Computed values

When CaPS3 (space group R-3, No. 148) (+1.5% uniaxial strain along [1-100]) is calculated with r2SCAN+D3(BJ), the theoretical band gap is 3.08 eV. When α-lithium nitride (+2% biaxial strain in the (0001) plane) is calculated with DFT-r2SCAN, the volume is 11.3 Å³ per atom. In experiments on unstrained Li3N (P6/mmm), the volume is 11.36 Å³/atom (diffraction). When Ca2OF2 (space group P-3m1) is calculated with DFT (LDA), the formation energy is -3.81 eV per atom. When Pd4In3Sn3 (space group P2/m, No. 10) is calculated with r2SCAN+D3(BJ), the density of states within about 0.4 eV of the Fermi level is 0.359 states/eV per atom. We ran r2SCAN+D3(BJ) on In2S2Te (space group R3m, No. 160) and found that its density of states within about 0.2 eV of the Fermi level is 0.230 states/eV per atom. When B2 NiTi (space group Pm-3m, No. 221) (at 16 GPa) is calculated with PET-MAD-S 1.6 (machine-learned potential), the volume is 12.2 Å³ per atom. In experiments on NiTi (P21/m) at ambient pressure, the volume is 13.73 Å³/atom (diffraction). When Sc2CF2 (space group R-3m, No. 166) is calculated with rev-vdW-DF2, the volume is 13.2 Å³ per atom. When Ta8Co2AlGa (space group P422) (-3% biaxial strain in the (001) plane) is calculated with DFT-HSE06, the density of states within about 0.4 eV of the Fermi level is 0.554 states/eV per atom, the energy relative to the unstrained cell is 43.55 meV/atom and the mean in-plane stress, positive in tension is -14.63 GPa. When C5H5BrIN (space group P21/m, No. 11) is calculated with DFT (LDA) (remark: doubtful: it includes the strain energy of another functional's geometry), the formation energy is -0.15 eV per atom. When Ca3Nb2TiO9 (space group P-3m1, No. 164) is calculated with DFT-PBEsol (remark: without LO-TO splitting), the highest zone-center phonon frequency is 792 cm⁻¹. When Hf2Zr2TiO10 (space group R3m, No. 160) is calculated with CHGNet 0.3.0 (machine-learned potential), the volume is 10.8 Å³ per atom. When Y4Pt4GaSn (space group P4/mnc, No. 128) is calculated with PET-OMAD-S (machine-learned potential), the formation energy is -1.09 eV per atom.